| compound | space group | case | functional | remark | average volume per atom [Å³ per atom] | experiment |
|---|---|---|---|---|---|---|
| D03 Fe3Si | - | - | PET-OMat-S (machine-learned potential) | - | 11 | volume = 11.24 Å³/atom (diffraction) |
| Au1 Cu1 Sn2 | P-3m1, trigonal | ε_[1-100] = -3%, uniaxial | PET-MAD-S 1.6 (machine-learned potential) | - | 21 | - |
| B2 MgAu | - | +3% (111) biaxial strain | EAM (force field) | - | 20 | unstrained MgAu (Pm-3m): volume = 17.31 Å³/atom (diffraction) |
| TiS2 | P-3m1 | +0.5% biaxial strain in the (0001) plane | GFN1-xTB (tight binding) | doubtful: it relaxed to a cell whose proportions differ from the given one's by over 8% | 17 | unstrained TiS2 (P-3m1): volume = 19.14 Å³/atom (diffraction) |
| Zr3SiC4 | P-43m | - | SevenNet-l3i5 (machine-learned potential) | - | 15 | - |
| YScIn2N4 | R-3m | -1.5% uniaxial strain along [11-20] | r²SCAN | - | 13 | - |
| CoPdSi2 | P21 | - | MACE-MPA-0 (machine-learned potential) | - | 12 | - |
| Al1 C1 Mo1 | P31m, trigonal | - | PBEsol | - | 12 | - |
| ordered In0.4Ga0.6Sb0.2As0.8 | R3m, rhombohedral | - | PBEsol | - | 26 | - |
| ordered ZnS0.4Se0.6 | I-4m2, tetragonal | +1% (100) biaxial strain | PET-OMAD-S (machine-learned potential) | - | 21 | - |
| calcio-olivine (Ca2SiO4) | - | +2% (100) biaxial strain | PET-OMat-S (machine-learned potential) | - | 14 | unstrained Ca2SiO4 (Pnma): volume = 13.72 Å³/atom (diffraction) |
| rutile SnO2 | P4_2/mnm, tetragonal | ε_[001] = -3%, uniaxial | rigid-ion Morse (force field) | - | 12 | unstrained SnO2 (P42/mnm): volume = 11.92 Å³/atom (diffraction) |
| La1 O8 Sc1 Ta2 | Cm, monoclinic | - | PBEsol | - | 13 | - |
| C6 Si1 Ta5 V2 | R3m, rhombohedral | +3% (0001) biaxial strain | r²SCAN | - | 12 | - |
| P-AuBr | - | - | PBE+D3 | - | 27 | volume = 28.02 Å³/atom (diffraction) |
| Ag1 Au1 Cd2 | Fm-3m, cubic | - | r²SCAN | - | 19 | volume = 18.35 Å³/atom (diffraction) |
| Cu2 Fe1 S4 Sn1 | Fmm2, orthorhombic | - | MACE-MPA-0 (machine-learned potential) | - | 20 | Cu2 Fe1 S4 Sn1 (P-42m): volume = 19.84 Å³/atom (diffraction) |
| bcc In | - | - | LDA | - | 25 | In (I4/mmm): volume = 25.49 Å³/atom (diffraction) |
| Mg14CuCoO16 | P4/mmm | - | PET-OMat-S (machine-learned potential) | - | 10 | - |
| ordered Sn0.1Si0.4Ge0.5 | R3m, rhombohedral | -1% (11-20) biaxial strain | PBE | - | 23 | - |
| Ba1 Ca1 I1 N1 | Pmm2, orthorhombic | - | PBEsol | - | 32 | - |
| ordered Cd0.25Zn0.25Hg0.5Te | P-42m, tetragonal | ε_[001] = +2%, uniaxial | LDA | - | 32 | - |
| ordered Mg0.5Zn0.5SiO3 | Cm, monoclinic | - | MACE-MPA-0 (machine-learned potential) | - | 11 | - |
| Al3 Gd2 Ni1 | P6_3/mmc, hexagonal | - | PBE+U | - | 19 | - |